Within r2SCAN, rhombohedral ordered In0.5Ga0.5AlO3 [R3, no. 146] (remark: doubtful) is found to have a hole effective mass (harmonic mean over directions) of 1.681 mₑ.

An atomically thin sheet of rhombohedral MgSbSe3 [R-3, no. 148] (3L) was studied in r²SCAN+D4, where its CBM depth below vacuum equals 4.85 eV.

1T-tantalum(IV) selenide [P-3m1, no. 164] was studied in PBE+D3(BJ), where its mean atomic volume equals 20.9 Å³/atom. In the lab, TaSe2 (P63/mmc) shows a volume of 21.67 Å³/atom (diffraction).

Mg3ZnO4 [P3m1] was studied in HSE06@PBE, where its calculated E_g^dir equals 3.828 eV.

Within GFN1-xTB (tight binding), a neutral Se vacancy (site 1 of 4) in NbW3Se8 [Pmm2] (24-atom cell) is found to have a density of states within about 0.4 eV of the Fermi energy of 0.347 states/eV per atom.

Within PBE+D3(BJ), the (110) surface of periclase (magnesium monoxide) (thickness t = 22.5 Å) is found to have a calculated E_g^dir of 2.115 eV. In the lab, bulk MgO (rock salt, Fm-3m) shows a band gap of 7.7 eV.

rhombohedral ordered Zr0.5Ti0.5N(11-20) surface [R-3m, no. 166] (thickness t = 4.7 Å) was studied in PBE (remark: doubtful: it includes the strain energy of another functional's geometry), where its surface energy σ equals 2.68 J m-2.

Within LAK, tetragonal tin difluoride(001) surface (thickness t = 10.2 Å) is found to have a VBM depth below vacuum of 5.62 eV.